{"formula": "MnCoSi4", "sg": "No. 64", "case": "(110) surface, non-spin-polarized", "xc": "r2SCAN meta-GGA", "surface energy [J/m²]": 1.79}
{"formula": "monoclinic CuO", "sg": "C2/c", "xc": "HSE06 hybrid DFT", "volume [Å³ per atom]": 10.8, "observed": "volume = 10.11 Å³/atom (diffraction)"}
{"formula": "AgSi2P3", "sg": "No. 36", "xc": "r2SCAN meta-GGA", "formation energy [eV per atom]": 0.09}
{"formula": "MgB2C", "sg": "Cmmm", "xc": "r2SCAN meta-GGA", "net magnetic moment [μB per atom]": 0.00}
{"formula": "luzonite Ga0.75Al0.25As", "xc": "r2SCAN meta-GGA", "density [g/cm³]": 4.89, "energy above competing phases [meV/atom]": 2}
{"formula": "LuHf2Be2Ge2", "sg": "No. 71", "xc": "r2SCAN meta-GGA", "net magnetic moment [μB per atom]": 0.00}
{"formula": "V2ReH", "sg": "No. 119", "case": "(116) surface", "xc": "r2SCAN meta-GGA", "surface energy [J/m²]": 2.81}
{"formula": "LiZr2Rh2CuPbSn", "sg": "R3m", "case": "temperature: 600, bands: hse06, carriers: holes, doping: 19", "xc": "strained cells' stresses (r2SCAN+rVV10)", "longitudinal modulus, as AMSET was given it [GPa]": 200}